compound; space group; system; method; result; experiment
UNi2As2; P4/nmm; (1 0 0) slab, 8.3 Å film; DFT-PBEsol; surface energy σ 1.16 J m-2; -
TbNi2P2; I4/mmm; -; SevenNet-0 (machine-learned potential); cell volume per atom 14.2 Å³ per atom; volume = 14.01 Å³/atom (diffraction)